Q: What does PET-OMAD-S (machine-learned potential) give for TaInO₄ (space group Cmcm, no. 63) (-0.8% (001) biaxial strain)?
A: The volume per atom is 14.7 Å^3/atom.
In experiments on unstrained TaInO4 (P2/c), the volume is 11.98 Å³/atom (diffraction).

Task: estimate the LDA result for GaBa₃O (space group Pm3̄m, no. 221).
Answer: volume per atom 30.0 Å^3/atom

Q: What does r2SCAN give for Rh₂LaO₆ (space group P3̄1m, no. 162) (+1.2% (101̄0) biaxial strain)?
A: The volume per atom is 13.5 Å^3/atom.

Task: estimate the PBEsol result for Al₃Cu₃Ag₂Ni₂ (space group Cm, no. 8) (under an applied pressure of 9 GPa).
Answer: volume per atom 12.9 Å^3/atom